Within LDA, cubic Mo3Pt in Pm-3m, cubic is found to have a mean atomic volume of 14.8 Å³/atom. Measurements on Mo3Pt (Pm-3n) find a volume of 15.50 Å³/atom (diffraction).

rocksalt zirconium nitride was studied in LDA, where its mean atomic volume equals 11.5 Å³/atom. In the lab, it shows a volume of 11.99 Å³/atom (diffraction).